{"compound": "L12 TiIr3", "system": "+1% biaxial strain in the (001) plane", "method": "HSE06", "frequency of the lowest Γ-point optical mode (negative values denote imaginary frequencies) [cm^-1]": 128.1}
{"compound": "In2AlAsSb2", "space_group": "I-4m2, no. 119", "system": "+4.5% biaxial strain in the (001) plane", "method": "TPSSh", "remark": "doubtful: the gap is so narrow that the bands may be crossed or inverted", "calculated direct band gap [eV]": 0.079}
{"compound": "ordered GeS0.5Se1.5", "space_group": "Cm, no. 8", "method": "rVV10", "mean separation ⟨d⟩ between selenium and its 2 closest neighbors [Å]": 2.421}
{"compound": "V3Al", "space_group": "P4/mmm, no. 123", "system": "-1.6% biaxial strain in the (100) plane", "method": "r²SCAN", "frequency of the lowest Γ-point optical mode (negative values denote imaginary frequencies) [cm^-1]": 184.7}
{"compound": "Cs2Au2TeSe5", "space_group": "C2", "method": "r²SCAN", "mean separation ⟨d⟩ between selenium and its 2 closest neighbors [Å]": 2.444, "mean separation ⟨d⟩ between tellurium and its 2 closest neighbors [Å]": 2.584}
{"compound": "AuFeO2", "space_group": "R-3m", "method": "PBEsol", "remark": "doubtful: it relaxed to a cell whose proportions differ from the given one's by over 8%; without LO-TO splitting", "highest optical phonon frequency at Γ [cm^-1]": 607}
{"compound": "Li2ReBr4Cl2", "space_group": "P-1, no. 2", "method": "rVV10", "remark": "not the ground state", "bulk modulus [GPa]": 19}
{"compound": "post-perovskite MgGeO3", "space_group": "Cmcm", "method": "HSE06", "calculated direct band gap [eV]": 4.754, "measured": "MgGeO3 (Pbca): optical gap 5.68 eV (polycrystal, 295 K, diffuse reflectance)"}